Computed values

Formula & Space group & Case & Method & Remark & Result & expt. \\
\hline
hafnium oxide & Pbca & (001)-oriented surface, 15.1 Å thin film & GGA-PBEsol & - & surface energy 1.85 J/m2 & - \\
C15 TaV2 & Fd-3m & Sn substituting for Ta, 1 in 8 & GGA-PBEsol & - & density of states within about 0.4 eV of the Fermi level 1.146 states/eV per atom & - \\
zirconium carbide & R3m & - & DFT-LDA & doubtful: it includes the strain energy of another functional's geometry & formation energy -0.56 eV/atom & ZrC (Fm-3m): formation enthalpy -44.1 kcal/mol (298 K) \\
Zr2HfSiO8 & Cmm2 & - & GGA-PBE & - & lattice constant a 6.665 Å; lattice constant b 6.688 Å; lattice constant c 6.273 Å & - \\
InAl3PAs3 & Pm & - & GGA-PBEsol & - & density 3.999 g/cm³; mean distance to the nearest neighbour 2.439 Å; lattice constant a 5.715 Å; lattice constant b 4.045 Å; lattice constant c 8.109 Å; β of the conventional cell 90.11 ° & - \\
CrFeSb$_2$ & P-3m1 & (10-10)-oriented surface, 10.2 Å thin film & GGA-PBEsol & - & density of states within about 0.2 eV of the Fermi level 0.926 states/eV per atom; spin polarisation near the Fermi level -12.29 %; largest spin moment on one atom 2.905 μB & - \\
Fe$_3$Pd & Cmmm & (010)-oriented surface, 8.4 Å thin film & MEAM (force field) & - & surface energy 1.61 J/m2 & - \\
silver sulfide & Cmcm & Sb substitutional on S (Sb$_\text{S}$), 1-in-8 replacement & SCAN & doubtful: it includes the strain energy of another functional's geometry & substitution energy 1.39 eV & - \\
HgAg$_3$ & Pm-3m & - & GGA-PBE & - & density of states within about 0.2 eV of the Fermi level 0.248 states/eV per atom; mean Fermi velocity 13.43 10⁵ m/s & - \\
NiCuAl & P3m1 & (11-20) surface, 5.3 Å film & GGA-PBE & - & density of states within about 0.2 eV of the Fermi level 0.598 states/eV per atom & - \\
2H-silicon carbide & P6$_3$mc & (11-20)-oriented surface, 4.6 Å film with H-terminated surfaces & HSE06@PBE & - & theoretical smallest direct gap 4.746 eV & bulk SiC (3C, F-43m): smallest direct gap 6.0 eV (298 K) \\
SrCdSnH2 & P3m1 & - & r2SCAN meta-GGA & without LO-TO splitting & highest zone-center phonon frequency 1388 cm-1 & - \\
α-tungsten trioxide & P4/nmm & P substitutional on O (P$_\text{O}$) (next to 1 W), (001)-oriented, in-plane biaxial strain of -0.8%, 1 of 24 sites doped & GGA-PBE & doubtful: it includes the strain energy of another functional's geometry & substitution energy 5.74 eV & - \\
SrAg$_2$Si$_2$ & I4/mmm & neutral Si self-interstitial (Si$_\text{i}$), 25-atom cell, μ$_i$ = μ$_i$(pure element) & RPBE+D3 & doubtful: it includes the strain energy of another functional's geometry & formation energy 2.85 eV & - \\
tetradymite-type Sb$_2$SeTe$_2$ & - & two-dimensional structure, 2-layer stack & PBE+D3 & - & electron affinity 4.35 eV & - \\
Ag & R-3m & (0001) surface, 21.8 Å film & GGA-PBE & - & density of states within about 0.2 eV of the Fermi level 0.304 states/eV per atom & - \\
arsenic trisulfide & - & neutral As vacancy (V$_\text{As}$) (site 3 of 4) in a sheet, S-rich environment, 20 atoms per supercell & r2SCAN meta-GGA & doubtful: it includes the strain energy of another functional's geometry & formation energy 1.27 eV & - \\
α-Al2O3 & R-3c & (0001) surface, 6.5 Å film & HSE06@PBE & - & ionization energy 8.41 eV & - \\
2H-tungsten ditelluride & - & two-dimensional structure, number of layers: 1 & DFT-LDA & - & electron affinity 3.79 eV & - \\
WZ aluminum arsenide & - & (10-10)-oriented surface, 13.9 Å thin film & HSE06@PBE & - & theoretical smallest direct gap 2.335 eV & bulk AlAs (zinc blende, F-43m): smallest direct gap 2.9 eV (photoresponse of surface barrier contact) \\
SrMgSe$_2$ & R-3m & biaxial ε$_∥$ = -1.5% in (0001) ∥ {111}_cubic & DFT-LDA & - & theoretical widest gap near the Fermi level 2.094 eV; theoretical gap between filled and empty levels 2.094 eV & - \\
magnesium metagermanate & C2/m & (001)-oriented surface, 5.7 Å thin film & GGA-PBE & - & ionization energy 6.58 eV & - \\
Ni$_3$Zn$_2$Sn$_2$ & C2/m & - & GGA-PBEsol & without LO-TO splitting & highest zone-center phonon frequency 255 cm-1 & - \\
B2 ScAl & Pm-3m & - & r2SCAN meta-GGA & - & density of states within about 0.4 eV of the Fermi level 0.447 states/eV per atom & - \\